According to r2SCAN, Ti2CuSn [P4/mmm] (remark: without LO-TO splitting) has a highest-frequency Γ mode without LO–TO splitting of 304 cm⁻¹.
At the r2SCAN+rVV10 level, Hf2SSe3 [P-1] shows a calculated electronic band gap of 0.8 eV. In the lab, Hf2SSe3 (alloy, P-3m1) shows a band gap of 1.35 eV (300 K, optical absorption edge).
At the PBEsol level, RhCu5 [P4/mmm] (in the AuCu5 lattice) shows an electronic density of states near the Fermi level (within about 0.2 eV) of 0.724 states/eV per atom, a ħω_p (directional average) of 5.495 eV, an in-plane Drude plasma frequency of 6.005 eV, a Drude ħω_p (c-axis component) of 4.300 eV, an orientationally averaged ρλ figure of merit of 8.509 10⁻¹⁶ Ω m² and a basal-plane ρλ of 7.047 10⁻¹⁶ Ω m².
According to PBEsol, MgAlGaSnAs4 [I-4] (at p = 3 GPa) has a calculated electronic band gap of 0.9 eV.
At the PBEsol level, TiNbMoSi5 [P4/mmm] shows an electronic density of states near the Fermi level (within about 0.2 eV) of 0.761 states/eV per atom.
At the HISS level, Na2BaSrSb2 [P-4m2] (remark: without LO-TO splitting) shows a highest-frequency Γ mode without LO–TO splitting of 164 cm⁻¹.
At the PBEsol+SOC level, MgCd2HgTe4 [Pm] (remark: doubtful: it includes the strain energy of another functional's geometry) shows an E_form of -0.4 eV per atom.
According to rVV10+SOC, Zr3S2Se4 [P-3m1] (+1% biaxial strain in the (0001) plane) has a lowest zone-center optical phonon frequency (negative if imaginary) of 21.30 cm⁻¹.